Simulation summary

At the evGW@r2SCAN level, AgScSrTe3 in No. 63 shows a calculated direct band gap of 2.090 eV.
At the DSH level, AlKS2 in No. 119 shows a calculated direct band gap of 4.906 eV.
According to RS-DDH, Sc2MgGeN4 in No. 121 (in the MgSc2SiN4 lattice) has a calculated direct band gap of 4.647 eV.
At the PBEsol level, Zn3Mg2S2Se3 in No. 160 shows a calculated direct band gap of 1.605 eV.
At the r2SCAN+D3(BJ) level, AgNCO in No. 11 (-1.5% strain applied along the [100] axis) shows a calculated direct band gap of 3.503 eV.
At the DD-RSH-CAM level, Al2AgCuC2O2Cl8 in No. 1 (-1.5% strain applied along the [010] axis) shows a calculated direct band gap of 8.373 eV.
According to B3PW91, YInAl2N4 in I-4 (+4.5% biaxial strain in the (001) plane) has a calculated direct band gap of 3.267 eV, an E_strain of 17.19 meV/atom and a mean in-plane stress (negative in compression) of 4.083 GPa.
At the PBEsol level, InAlS3 in R3c shows a calculated direct band gap of 1.722 eV.
According to PBEsol, GaAlLi2I8 in No. 5 (-1.5% strain applied along the [001] axis) has a calculated direct band gap of 2.655 eV.
According to evGW@r2SCAN, InGa3N4 in R3m (+2.25% shear strain between [1-100] and [11-20]) has a calculated direct band gap of 1.766 eV. Experimentally, InGa3N4 (alloy, P63mc) has a band gap of 2.55 eV (film, 105 nm, 295 K, optical transmission).
At the GW (G0W0@PBE) level, TiCsO6Cl in No. 149 shows a calculated direct band gap of 3.396 eV.
At the RS-DDH+SOC level, Ag2ScF5 in Immm (at 6 GPa) shows a calculated direct band gap of 5.168 eV.
At the GW (G0W0@r2SCAN) level, AuBO2 in Cc (on the lattice of AgBO2) shows a calculated direct band gap of 2.113 eV.
At the HSE06 level, GeSiC in No. 44 (+3% strain applied along the [100] axis) (remark: doubtful) shows a calculated direct band gap of 0.428 eV.
According to HSE06+D3(BJ), SnZr2S2Se4 in No. 156 (-2.4% strain applied along the [11-20] axis) has a calculated direct band gap of 1.374 eV, an E_strain of 5.515 meV/atom and a uniaxial stress (tension positive) of -3.204 GPa.
According to r2SCAN+D3(BJ), TiZrSe4 in No. 10 (biaxially strained by +3% in the (100) plane) (remark: doubtful: the gap is so narrow that the bands may be crossed or inverted) has a calculated direct band gap of 0.201 eV.
According to r2SCANh, Al2GaBN4 in No. 121 (biaxially strained by -3% in the (001) plane) has a calculated direct band gap of 4.581 eV.
At the PBEsol+D4 level, cubic CeO2 ([001], [110] shear strain component = +1.5%) shows a calculated direct band gap of 2.106 eV. Measurements on unstrained CeO2 (cubic fluorite, Fm-3m) find a smallest direct gap of 3.27 eV (powder, UV-vis absorption).
At the r2SCAN+D3(BJ) level, NbSc2KO6 in No. 146 (in the KLu2NbO6 lattice) shows a calculated direct band gap of 3.911 eV.
At the evGW@r2SCAN level, Sc2RbCl7 in No. 65 ((001) in-plane biaxial strain of +3%, no out-of-plane cell relaxation) shows a calculated direct band gap of 6.684 eV.
According to HSE06, AlAgCs2Cl6 in No. 225 (in the Cs2KAlCl6 lattice) has a calculated direct band gap of 3.705 eV.
At the r2SCANh level, InGa2Sb3 in I-4m2 (at 3 GPa) shows a calculated direct band gap of 0.908 eV.
At the PBEsol level, AlSr2AsO6 in No. 225 (-1% strain applied along the [111] axis) (remark: doubtful: two programs disagree under PBEsol) shows a calculated direct band gap of 1.420 eV.
According to rSCAN, Hf2CsN3 in No. 164 has a calculated direct band gap of 2.124 eV.